{"compound": "Al₁₆As₄P₁₁S", "space_group": "#8", "method": "r2SCAN", "lattice constant a [Å]": 12.78, "length of lattice vector b [Å]": 15.59, "c-axis length [Å]": 9.301}
{"compound": "cubic barium zirconate", "system": "neutral Zr vacancy, 40-atom cell, μ_i = μ_i(pure element)", "method": "PBE", "formation energy E_f [eV]": 15.68}
{"compound": "C₆Nb₂Ta₅W", "space_group": "#6", "method": "PET-OMat-S (machine-learned potential)", "enthalpy of formation [eV per atom]": -0.47}
{"compound": "ordered Sn₀.₅Ge₀.₅Se₀.₅Te₀.₅ (11-20)", "space_group": "#160", "system": "6.3 Å thick film", "method": "revPBE", "ionisation energy [eV]": 4.59}
{"compound": "Cs2MnHgF6", "space_group": "Fm-3m", "method": "PBE", "calculated band gap E_g [eV]": 1.58}
{"compound": "ZrGeO4", "space_group": "Cmmm", "system": "(010) surface, 10.0 Å film", "method": "rigid-ion Morse (force field)", "γ_surf [J/m^2]": 2.19}
{"compound": "tantalum pentoxide", "space_group": "#12", "method": "LDA", "lattice constant a [Å]": 7.086, "length of lattice vector b [Å]": 7.557, "c-axis length [Å]": 3.783, "crystallographic density D_x [g/cm3]": 7.949, "mean nearest-neighbour distance [Å]": 1.913, "angle between the a and c axes of the conventional cell [degrees]": 114.3, "experimental value": "Ta2O5 (phase not stated): density = 8.2 g/cm³ (printed as specific gravity)"}
{"compound": "iron aluminate", "space_group": "#227", "method": "PBE+U", "maximum atom-resolved spin moment [Bohr magnetons]": 3.721}
{"compound": "Co₆TaTi", "space_group": "#123", "system": "substitutional Mo impurity at the Ta site, 1/4 substitution", "method": "r2SCAN", "remark": "doubtful: it includes the strain energy of another functional's geometry", "ΔE_sub [eV]": 0.71}
{"compound": "kesterite copper zinc germanium selenide", "method": "HSEsol", "calculated largest gap near E_F [eV]": 0.968, "calculated energy separation between the highest filled and lowest empty states [eV]": 0.968, "experimental value": "band gap = 1.38 eV (powder, diffuse reflectance)"}
{"compound": "As₂Ge₂Te₅", "space_group": "#164", "system": "substitutional In impurity at the Ge site, 1/8 substitution", "method": "LDA", "remark": "doubtful: it includes the strain energy of another functional's geometry", "ΔE_sub [eV]": -0.25}
{"compound": "Na2O", "space_group": "Fm-3m", "system": "(111) surface, 12.8 Å film", "method": "WC", "calculated band gap E_g [eV]": 1.76}
{"compound": "ordered Ge₀.₅Sn₀.₅O₂ (010)", "space_group": "#65", "system": "13.3 Å thick film", "method": "LDA", "remark": "doubtful: it includes the strain energy of another functional's geometry", "γ_surf [J/m^2]": 1.35}
{"compound": "ordered Ga₀.₅Al₀.₅As", "space_group": "#160", "system": "substitutional Be impurity at the Al site (site 2 of 2), 1/8 substitution", "method": "PBE", "lattice constant a [Å]": 4.039, "c-axis length [Å]": 39.70, "average of the 4 shortest interatomic distances from the doping site [Å]": 2.318, "volume change per atom [%]": -1.756}
{"compound": "LiPN2", "space_group": "I-42d", "system": "(110) surface, 4.8 Å film", "method": "PBE", "ionisation energy [eV]": 5.69}
{"compound": "tetragonal gadolinium dicarbide", "method": "PET-OMat-S (machine-learned potential)", "remark": "not the ground state", "volume [A^3/atom]": 14.6}